pyroxmangite (MnSiO3) in P-1 | r²SCAN+U | average volume per atom 11.6 Å^3/atom; vs measured: volume 11.60 Å³/atom (diffraction)